Simulation summary

| compound | space group | case | functional | volume [Å³/atom] | observed |
|---|---|---|---|---|---|
| BaNiRuGe2 | F222 | - | HSE | 20.6 | - |
| Cd2Au3Si | R-3m | - | GGA-PBEsol | 18.0 | - |
| AgLi₂LaP₂ | #164 | uniaxial strain ∥ [0001]: +3% | GGA-PBEsol | 17.7 | - |
| ε-Ag3Sn | Pmmn | - | MACE-MPA-0 (machine-learned potential) | 19.5 | volume 18.49 Å³/atom (diffraction) |
| Pb₂GeSi₇ | #44 | - | rev-vdW-DF2 | 24.2 | - |
| β-PdCu | - | - | vdW-DF-cx | 13.1 | volume 13.34 Å³/atom (diffraction) |
| Ga₃BP₄ | #160 | - | GFN1-xTB (tight binding) | 20.0 | - |
| Ti₂MoB₂ | #127 | - | GGA-PBEsol | 11.2 | - |
| orthorhombic tridymite (silica) | #20 | uniaxial strain ∥ [001]: -2% | Vashishta (force field) | 14.1 | unstrained SiO2 (C2221): volume 15.08 Å³/atom (diffraction) |
| chalcopyrite cadmium germanium arsenide | - | - | vdW-DF3-opt1 | 25.2 | - |
| yttrium oxytelluride | #139 | uniaxial strain ∥ [100]: -0.8% | SevenNet-l3i5 (machine-learned potential) | 19.6 | - |
| SrNiRuGe₂ | #119 | (001) biaxial strain, ε = +3% | GGA-PBEsol | 18.4 | - |
| dhcp palladium | - | uniaxial strain ∥ [112̄0]: -1.6% | HSE | 15.1 | unstrained Pd (Fm-3m): volume 14.71 Å³/atom (diffraction) |
| Nb₅In₃ | #65 | - | HSE12s | 18.9 | - |
| Mg4AuSn | I422 | - | HSE | 22.2 | - |
| Mn₂Fe₃ | #69 | at 6 gigapascals | GGA-PBEsol | 10.5 | - |
| 9R copper | - | - | r²SCAN | 11.4 | Cu (Fm-3m): volume 11.81 Å³/atom (diffraction) |
| Ga₃AlP₂As₂ | #38 | - | r²SCAN | 21.5 | - |
| CdLaZnIn₂ | #119 | - | PBEsol+D3(BJ) | 22.9 | - |
| Al₅Sb₃Se₃ | #25 | - | GGA-PBEsol | 28.0 | - |
| Y₂Pt₃PdSi₂ | #156 | - | PET-OMAD-S (machine-learned potential) | 17.8 | - |
| V2MoO8 | Cmm2 | -2% biaxial strain in the (001) plane | CHGNet 0.3.0 (machine-learned potential) | 13.6 | unstrained V2MoO8 (Cmm2): volume 13.18 Å³/atom (diffraction) |
| L12 PtPd₃ | #221 | (001) biaxial strain, ε = -1% | EAM (force field) | 14.6 | - |
| Hf₂Ir₂BiSb | #115 | - | optB88-vdW | 22.1 | - |